Computed values

Q: What does LDA give for YAlPAs (P3m1)?
A: The calculated VBM–CBM gap is 1.10 eV.

Task: estimate the HSE06 result for PdYP (P6₃/mmc) (+1% biaxial strain in the (0001) plane).
Answer: calculated VBM–CBM gap 0.00 eV

Task: estimate the LAK result for α-PbO2-type tin dioxide (Pbcn) (+1.6% biaxial strain in the (001) plane).
Answer: calculated VBM–CBM gap 2.30 eV
Experimentally, SnO2 (Pbcn) has a band gap of 3.74 eV (film, optical transmission).

Task: estimate the HISS result for Sr₂N₂Cl (C2/c) (-2% biaxial strain in the (001) plane).
Answer: calculated VBM–CBM gap 0.00 eV